cubic NbWCrMn (space group F-43m) by PBEsol => density of states within about 0.4 eV of the Fermi level 0.600 states/eV per atom
orthorhombic Ge5Si2C (space group Cmm2), neutral Ge_i, 32-atom cell, from the pure elements by r2SCAN+SOC (remark: doubtful: it includes the strain energy of another functional's geometry) => formation energy 2.46 eV
bcc Ta, (001) surface, 4.9 Å film by SCAN+rVV10 => calculated band gap 0.00 eV; vs lab value: bulk Ta (Im-3m): band gap = 0 eV (a metal, no gap)
orthorhombic LaZn2In (space group Pmma), (001) surface, 15.3 Å film by SevenNet-l3i5 (machine-learned potential) => surface energy 0.26 J/m²
trigonal LuPdAs (space group P31m), neutral Pd_Lu, 27-atom cell, from the pure elements by r²SCAN => formation energy 3.10 eV
rhombohedral BaBiO3 (space group R3), Pb_Bi (site 2 of 2), 1 in 8 by r2SCAN+rVV10 => net spin moment of the cell 1 μB, largest spin moment on one atom 0.102 μB
tetragonal TaAu4 (space group I4/mmm), (110) surface, 8.2 Å film by LDA => density of states within about 0.2 eV of the Fermi level 0.639 states/eV per atom
orthorhombic K2AuAgO4 (space group Amm2), (010) surface, 10.7 Å film by HSEsol => calculated smallest direct gap 2.201 eV
rhombohedral Ta3Ru4Al (space group R-3m), (11-20) surface, 10.9 Å film by r2SCAN+rVV10 (remark: doubtful: it includes the strain energy of another functional's geometry) => surface energy 2.64 J/m²
tetragonal Au4Cu3 (space group I4/mmm) by PBEsol => density of states within about 0.2 eV of the Fermi level 0.300 states/eV per atom, shear modulus (Hill average) 26.19 GPa, Young's modulus (Hill average) 74.74 GPa, elastic constant C11 186.9 GPa, elastic constant C12 161.6 GPa, elastic constant C13 167.5 GPa
tetragonal In2GaAlN4 (space group I-4), Cd_In (site 1 of 2), 25% Cd by PBEsol (remark: doubtful: the moment doesn't fit the electron count, so bands are partly filled on this k-mesh) => calculated widest gap near the Fermi level 0.766 eV, calculated gap between filled and empty levels 0.000 eV
Nb2CrRu (space group P4/mmm) by MACE-MPA-0 (machine-learned potential) => bulk modulus 247 GPa
AuCu2Zn (space group Pmm2), (110) surface, 8.7 Å film by HSE06 (remark: doubtful: it includes the strain energy of another functional's geometry) => surface energy 0.98 J/m²
cubic BaFeO3, vanadium substituting for iron, 1 in 7 by PBEsol+DMFT => largest lasting moment of a d shell in the paramagnet 3.946 μB, largest instantaneous moment of a d shell 4.083 μB
monoclinic KMgCuS2 (space group P2/c), neutral Vac_Cu, 40-atom cell by HSE06 => calculated widest gap near the Fermi level 1.974 eV, calculated gap between filled and empty levels 1.657 eV, net spin moment of the cell 1 μB, largest spin moment on one atom 0.289 μB
O3-NiO2, isolated sheet, 4 layers by HSE12 => calculated smallest direct gap 3.323 eV
InGa2V3C3Ge3, isolated sheet by r²SCAN => formation energy 0.30 eV per atom
orthorhombic NiB4O7 (space group Cmcm), Ge_B (site 2 of 2), 6.25% Ge by PBE0-1/3 => calculated gap between filled and empty levels 1.782 eV, net spin moment of the cell 7 μB, largest spin moment on one atom 1.798 μB
trigonal RbAgSiF6 (space group P312), neutral Rb_i, 27-atom cell by HSE06 => calculated widest gap near the Fermi level 4.462 eV, calculated gap between filled and empty levels 0.000 eV
monoclinic Zr3TaSe7Te (space group Cm), neutral Te_i, 36-atom cell, from the pure elements by r2SCAN+D3(BJ) => formation energy 2.74 eV
tetragonal BaPtIn3 (space group P4/nmm), neutral In_i, 30-atom cell by rMS-RPBEl => density of states within about 0.4 eV of the Fermi level 0.465 states/eV per atom
monoclinic W4MoSi10 (space group C2/m), (001) surface, 14.8 Å film by r2SCAN+rVV10 => density of states within about 0.2 eV of the Fermi level 0.339 states/eV per atom
L10 VIr (space group P4/mmm), (101) surface, 17.4 Å film by HSE06 => work function 4.59 eV
GaB2As2Sb (space group Cm), neutral F interstitial, 30-atom cell, from the pure elements by r2SCAN+SOC (remark: doubtful: it includes the strain energy of another functional's geometry) => formation energy -2.16 eV
hexagonal YAl3C3 (space group P63/mmc), Sn_Al (3-fold site), 1 in 18 by r²SCAN => lattice constant a 3.439 Å, lattice constant c 17.29 Å, mean distance from the doped site to its 3 nearest neighbours 2.104 Å, change in volume per atom 1.347 %
monoclinic WSnS2Se2 (space group Cm) by r2SCAN+rVV10 => formation energy -0.33 eV per atom
cubic TaOsSb (space group F-43m) by r2SCAN+SOC => electron effective mass 0.32 electron masses
trigonal SrCa2N2 (space group P-3m1) by r2SCAN+rVV10 => formation energy -0.88 eV per atom
hexagonal W2Fe3Si (space group P63/mmc) by PBEsol+DMFT => largest lasting moment of a d shell in the paramagnet 0.755 μB, largest instantaneous moment of a d shell 1.875 μB, mass enhancement of the quasiparticles 1.910
Ba2SrIn2As4 (space group C2/m), (010) surface, 6.5 Å film by PBEsol => mean distance to the nearest neighbour 2.772 Å, distance between the film's outermost nuclei 5.547 Å, shortest distance between two atoms 2.383 Å
HfFeRhAl, film with its surfaces parallel to the (110) planes, about 9 Å thick, with Ga for the outermost Al by HSE12 => density of states within about 0.2 eV of the Fermi level 0.210 states/eV per atom, spin polarisation near the Fermi level 39.35 %, largest spin moment on one atom 2.663 μB
Hf6CuTe2, film with its surfaces parallel to the (10-10) planes, about 13 Å thick (on the ordered crystal's own axes), with Zr for the outermost Hf by HSE06 (remark: doubtful: the cells may be in different spin or electronic states, so their differences needn't come from the stated change) => work function 3.39 eV